{"formula": "Hf1 La4 O12 Zr2", "sg": "#148", "xc": "MACE-MPA-0 (machine-learned potential)", "Hill-averaged shear modulus G_H [GPa]": 68.17, "Hill-averaged Young's modulus [GPa]": 175.8, "elastic stiffness constant C11 [GPa]": 280.6, "elastic stiffness constant C12 [GPa]": 134.1, "elastic stiffness constant C13 [GPa]": 89.65, "elastic stiffness constant C33 [GPa]": 149.2}
{"formula": "Ge2 Pt1 Ti1", "sg": "#31", "xc": "PET-MAD-S 1.6 (machine-learned potential)", "Hill-averaged shear modulus G_H [GPa]": 53.31, "Hill-averaged Young's modulus [GPa]": 139.6, "Poisson's ratio (Voigt–Reuss–Hill average)": 0.309, "longitudinal wave velocity of the polycrystalline aggregate [km s⁻¹]": 4.474, "transverse acoustic velocity v_T in polycrystalline form [km s⁻¹]": 2.352, "θ_D from the mean sound velocity [K]": 306.2}
{"formula": "inverse perovskite Ca3PbO", "xc": "MACE-MPA-0 (machine-learned potential)", "Hill-averaged shear modulus G_H [GPa]": 40.10, "Hill-averaged Young's modulus [GPa]": 96.24, "elastic stiffness constant C11 [GPa]": 94.77, "elastic stiffness constant C12 [GPa]": 32.86, "elastic stiffness constant C44 [GPa]": 47.67, "Poisson's ratio (Voigt–Reuss–Hill average)": 0.200}
{"formula": "Ge2 Se1 Te1", "sg": "#6", "xc": "PET-OMAD-S (machine-learned potential)", "Hill-averaged shear modulus G_H [GPa]": 24.09, "Hill-averaged Young's modulus [GPa]": 60.74, "energy of mixing ΔE_mix (reference states: GeTe and GeSe, both in space group R3m) [meV/atom]": 21.92, "Poisson's ratio (Voigt–Reuss–Hill average)": 0.261, "longitudinal wave velocity of the polycrystalline aggregate [km s⁻¹]": 3.544, "transverse acoustic velocity v_T in polycrystalline form [km s⁻¹]": 2.017}
{"formula": "Al1 Co1", "sg": "#123", "xc": "PET-OMat-S (machine-learned potential)", "Hill-averaged shear modulus G_H [GPa]": 101.7, "Hill-averaged Young's modulus [GPa]": 255.8, "Poisson's ratio (Voigt–Reuss–Hill average)": 0.258, "longitudinal wave velocity of the polycrystalline aggregate [km s⁻¹]": 7.116, "transverse acoustic velocity v_T in polycrystalline form [km s⁻¹]": 4.064, "θ_D from the mean sound velocity [K]": 594.1, "expt.": "Al1 Co1 (Pm-3m): Debye temperature 630 K (calorimetric, adiabatic low-temperature calorimetry); Al1 Co1 (B2, Pm-3m): Young's modulus 294 GPa"}
{"formula": "Ge1 Ni2 Si1", "sg": "#31", "xc": "SevenNet-0 (machine-learned potential)", "Hill-averaged shear modulus G_H [GPa]": 31.21, "Hill-averaged Young's modulus [GPa]": 87.50}
{"formula": "Ge3 N4 O2 Si1", "sg": "#1", "xc": "DFT-PBEsol", "Hill-averaged shear modulus G_H [GPa]": 67.02, "Hill-averaged Young's modulus [GPa]": 160.3, "highest phonon frequency at q = 0 for the cell used in the calculation [cm⁻¹]": 974.0, "energy of mixing ΔE_mix (reference states: Si2N2O and Ge2N2O, both in space group Cmc21) [meV/atom]": 1.596, "Poisson's ratio (Voigt–Reuss–Hill average)": 0.196, "longitudinal wave velocity of the polycrystalline aggregate [km s⁻¹]": 6.531}
{"formula": "Ga1 In1 S3", "sg": "#155", "xc": "DFT (LDA)", "Hill-averaged shear modulus G_H [GPa]": 29.23, "Hill-averaged Young's modulus [GPa]": 79.36, "elastic stiffness constant C11 [GPa]": 147.6, "elastic stiffness constant C12 [GPa]": 85.28, "elastic stiffness constant C13 [GPa]": 58.52, "elastic stiffness constant C33 [GPa]": 139.0}
{"formula": "Ni1 Pd2 Ru1 Si8", "sg": "#8", "xc": "MACE-MPA-0 (machine-learned potential)", "Hill-averaged shear modulus G_H [GPa]": 17.89, "Hill-averaged Young's modulus [GPa]": 51.23, "highest phonon frequency at q = 0 for the cell used in the calculation [cm⁻¹]": 343.6, "Poisson's ratio (Voigt–Reuss–Hill average)": 0.431, "longitudinal wave velocity of the polycrystalline aggregate [km s⁻¹]": 5.234, "transverse acoustic velocity v_T in polycrystalline form [km s⁻¹]": 1.817}
{"formula": "Al4 O10 Si1 Sn1", "sg": "#38", "xc": "rigid-ion Morse (force field)", "remark": "doubtful: it relaxed to a cell whose proportions differ from the given one's by over 8%", "Hill-averaged shear modulus G_H [GPa]": 74.90, "Hill-averaged Young's modulus [GPa]": 199.5, "highest phonon frequency at q = 0 for the cell used in the calculation [cm⁻¹]": 959.4, "Poisson's ratio (Voigt–Reuss–Hill average)": 0.332, "longitudinal wave velocity of the polycrystalline aggregate [km s⁻¹]": 8.345, "transverse acoustic velocity v_T in polycrystalline form [km s⁻¹]": 4.185}
{"formula": "C2 Si1 Ta1", "sg": "#186", "xc": "SevenNet-l3i5 (machine-learned potential)", "Hill-averaged shear modulus G_H [GPa]": 67.02, "Hill-averaged Young's modulus [GPa]": 179.2, "elastic stiffness constant C11 [GPa]": 305.2, "elastic stiffness constant C12 [GPa]": 123.9, "elastic stiffness constant C13 [GPa]": 123.6, "elastic stiffness constant C33 [GPa]": 294.4}
{"formula": "rock-salt BaS", "sg": "Fm-3m", "xc": "DFT-PBE", "Hill-averaged shear modulus G_H [GPa]": 24.47, "Hill-averaged Young's modulus [GPa]": 61.47, "elastic stiffness constant C11 [GPa]": 90.23, "elastic stiffness constant C12 [GPa]": 17.80, "elastic stiffness constant C44 [GPa]": 18.74, "Poisson's ratio (Voigt–Reuss–Hill average)": 0.256}
{"formula": "Al2 Ga2 N1 P1 Sb2", "sg": "#3", "xc": "MACE-MPA-0 (machine-learned potential)", "Hill-averaged shear modulus G_H [GPa]": 18.93, "Hill-averaged Young's modulus [GPa]": 51.66, "highest phonon frequency at q = 0 for the cell used in the calculation [cm⁻¹]": 505.2, "Poisson's ratio (Voigt–Reuss–Hill average)": 0.364, "longitudinal wave velocity of the polycrystalline aggregate [km s⁻¹]": 4.372, "transverse acoustic velocity v_T in polycrystalline form [km s⁻¹]": 2.020}
{"formula": "WMo2Si6", "sg": "C222", "xc": "MACE-MPA-0 (machine-learned potential)", "Hill-averaged shear modulus G_H [GPa]": 182.1, "Hill-averaged Young's modulus [GPa]": 449.6, "Poisson's ratio (Voigt–Reuss–Hill average)": 0.235, "longitudinal wave velocity of the polycrystalline aggregate [km s⁻¹]": 8.385, "transverse acoustic velocity v_T in polycrystalline form [km s⁻¹]": 4.936, "θ_D from the mean sound velocity [K]": 685.0}
{"formula": "Co2AlFe", "sg": "P4/mmm", "xc": "EAM (force field)", "Hill-averaged shear modulus G_H [GPa]": 63.52, "Hill-averaged Young's modulus [GPa]": 169.0, "energy of mixing ΔE_mix (reference states: CoFe and CoAl, both in space group Pm-3m) [meV/atom]": -84.72}
{"formula": "MgZnHf2O6", "sg": "R3", "xc": "MACE-MPA-0+D3(BJ) (machine-learned potential)", "Hill-averaged shear modulus G_H [GPa]": 82.39, "Hill-averaged Young's modulus [GPa]": 211.9, "highest phonon frequency at q = 0 for the cell used in the calculation [cm⁻¹]": 742.7, "Poisson's ratio (Voigt–Reuss–Hill average)": 0.286, "longitudinal wave velocity of the polycrystalline aggregate [km s⁻¹]": 5.935, "transverse acoustic velocity v_T in polycrystalline form [km s⁻¹]": 3.249}